Calculated properties

HSE06 hybrid DFT gives Ag3 Cl6 Rh1 [R3] a theoretical direct band gap of 2.98 eV. In experiments on Co2FeGe (Fm-3m), the formation enthalpy is -46 kJ/mol, or -0.12 eV per atom (give or take 0.022, at 298 K, by direct synthesis calorimetry). DFT-LDA predicts that Co2FeGe [Fm-3m] has a formation energy from the elements of -0.1 eV atom⁻¹. DFT (PBE) predicts that La1 Pt1 [Cmcm] has an average volume per atom of 26 Å^3/atom. an optimally tuned hybrid (PBE-based, with a spin-orbit correction) predicts that La3 Sb1 Se3 [Cc] has a theoretical difference between the minimum direct gap and the fundamental gap with the optimally tuned hybrid functional of 0.00 eV. r2SCAN with core polarisation gives the negatively charged NV center in diamond with cap and back silicon atoms, a strain of (0, 0, −1)% and isotopic abundances of 1% carbon-13 and 10% silicon-29 an a_iso(¹³C) at C1 of 159 MHz. r2SCAN meta-GGA predicts that half-Heusler TiNiSn [F-43m] has a formation energy from the elements of -0.6 eV atom⁻¹. VASP (LDA) gives knock-on displacement of Tl in InSb at a strain of +1% a minimum electron energy for atomic displacement of 399 keV, a Frenkel energy of 2.40 eV, an energy barrier for return of 0.560 eV and a pair relaxation volume of -18.6 Å^3. HSE06 hybrid DFT predicts that As1 Li1 S2 Tm2 [P63/mmc] (remark: 4f levels left out) has a theoretical direct band gap of 2.02 eV.